First-principles data

r2SCAN run on C40 TiSi2 finished: crystal density = 4.12 g cm⁻³, E_hull (compound itself excluded from the hull) = 38 meV per atom, cohesive energy of the solid = 5.18 eV per atom, DOS at the Fermi level = 0.39 per eV per atom; vs experiment: TiSi2 (Fddd): density = 4.043 g/cm³
HSE06 run on monoclinic CaTb2Se4 (space group P2/m) (remark: 4f levels left out) finished: calculated bandgap = 1.8 eV
r2SCAN run on triclinic CuAl7Ti8N16 (space group P-1) finished: heat of formation = -1.5 eV per atom
r2SCAN run on Gd2Mo3O12 (space group Pba2) (remark: the magnetic order is undecided) finished: maximum local moment m_max = 6.86 Bohr magnetons, magnetization = 0.00 T, energetic preference for ferromagnetism over the lowest-lying alternative ordering = 0.0 meV per magnetic atom
HSE06+D3 run on tetragonal Al2BiSb (space group I-42d) finished: calculated direct band gap = 1.51 eV, calculated energy gap including spin-orbit interaction = 1.07 eV, crystal density = 5.46 g cm⁻³, E_hull (compound itself excluded from the hull) = 41 meV per atom
r2SCAN run on 211 MAX phase V2AlC, isolated P solute atom finished: C-site substitutional solution enthalpy of P = 0.53 eV, solution energy of P on the C site at saturation = 2.57 eV, misfit volume of substitutional phosphorus on the carbon sublattice = 9.9 Å^3
r2SCAN+rVV10, against HSE06's band edges run on CsRe6Se8I3 (space group P21/c), As on Se's site finished: deepest defect level measured from the nearest band edge = 0.32 eV, donor ionization energy ΔED from the conduction band edge = 1.48 eV, acceptor ionization energy ΔEA from the valence band edge = 0.32 eV, classical capture barrier = 4.44 eV, acceptor PL peak energy = 1.32 eV
r2SCAN run on orthorhombic ScSi3 (space group Cmcm), (010) facet finished: surface energy per unit area = 1.4 J/m²
r2SCAN run on tetragonal MnNi15Zn4 (space group P4/mmm) finished: shear modulus = 81 GPa, elastic modulus = 213 GPa
r2SCAN run on orthorhombic BaNi2Ge (space group Pmmn) finished: atomic volume = 20 Å³/atom
r2SCAN run on Na3BrCl2 (space group P-3m1), (21-32) surface finished: surface energy per unit area = 0.3 J/m²
HSE06 run on triclinic Ba18Sr35SnO54 (space group P1) finished: calculated bandgap = 2.6 eV
r2SCAN run on NbGe (space group P213), dilute Os solute finished: solution energy of Os = 0.09 eV, solution energy of Os at the solubility limit = 0.12 eV, ΔV per Os atom = -6.5 Å^3
HSE06+D3 run on tetragonal Ag2HgGeSe4 (space group I-42m) finished: calculated bandgap = 0.6 eV
DD-r2SCANH with spin-orbit coupling run on tetragonal Mg7Al16SnGe8N32 (space group I-42m) finished: calculated bandgap = 1.5 eV
r2SCAN run on tetragonal TlSr8Al11O24Se2 (space group P-4), (111) facet (remark: may be polar) finished: surface energy per unit area = 1.2 J/m²
r2SCANh run on Zn7Mo6O24 (space group P-1) finished: maximum local moment m_max = 0.41 Bohr magnetons, magnetization = 0.00 T, energetic preference for ferromagnetism over the lowest-lying alternative ordering = -11 meV per magnetic atom
r2SCAN+rVV10 run on tetragonal CaOs2P2 (space group I4/mmm) finished: magnetic moment = 0.0 μ_B/atom
r2SCAN+rVV10 run on cubic GaAs, (110) facet finished: semilocal ionisation potential IP = E_vac − EV = 5.12 eV, electron affinity (semilocal DFT) = 4.09 eV; vs experiment: ionisation energy = 5.47 eV ((110) face), electron affinity = 4.07 eV (single crystal, (110) face, photoelectric threshold minus gap)
r2SCAN run on monoclinic ordered Mg0.5Cd0.5Te0.25Se0.75 (space group C2), O_i defect finished: interstitial oxygen binding energy = 1.02 eV, effective volume of one added oxygen atom = 3.7 Å^3, M_tot(host cell + one O atom) − M_tot(host cell) = 0.00 Bohr magnetons
HSE06 run on triclinic ZnNi9O10 (space group P-1) finished: magnetic moment = 0.1 μ_B/atom
r2SCAN run on CoAl2 (space group Fd-3m), interstitial H finished: interstitial hydrogen binding energy = -0.02 eV, effective volume of one added hydrogen atom = 2.5 Å^3, M_tot(host cell + one H atom) − M_tot(host cell) = 0.00 Bohr magnetons
r2SCAN+rVV10 run on cubic ScRh3B (space group Pm-3m), (210) facet finished: work function Φ = 4.2 eV
the study of a defect (r2SCAN+rVV10, against HSE06's band edges) run on Zn4Te3Se (space group P-43m), Li on Zn's site finished: defect formation enthalpy at mid-gap EF under the growth conditions most favourable to the defect = 0.01 eV